{"formula": "RbYSTe", "sg": "R3m", "xc": "PBEsol", "Debye temperature from elastic wave velocities [K]": 237.4}
{"formula": "OSb2Sr2Zn2", "sg": "#194", "xc": "PBEsol", "Debye temperature from elastic wave velocities [K]": 278.3}
{"formula": "Al2B4N5P", "sg": "#146", "xc": "r2SCAN", "Debye temperature from elastic wave velocities [K]": 1065}
{"formula": "Cd4MgTe5", "sg": "#160", "xc": "PBEsol", "Debye temperature from elastic wave velocities [K]": 163.3}
{"formula": "LuScN2", "sg": "Cmmm", "xc": "PBEsol", "Debye temperature from elastic wave velocities [K]": 616.1}
{"formula": "molybdenum phosphide", "sg": "#194", "xc": "PET-OMAD-S (machine-learned potential)", "Debye temperature from elastic wave velocities [K]": 560.6, "observed": "MoP (hexagonal WC-type, P-6m2): Debye temperature = 573 K (single crystal, calorimetric, specific heat)"}
{"formula": "AlLa2Si2", "sg": "#71", "xc": "HISS", "Debye temperature from elastic wave velocities [K]": 383.1}
{"formula": "AlAs3In3Sb", "sg": "#6", "xc": "LDA", "Debye temperature from elastic wave velocities [K]": 251.2}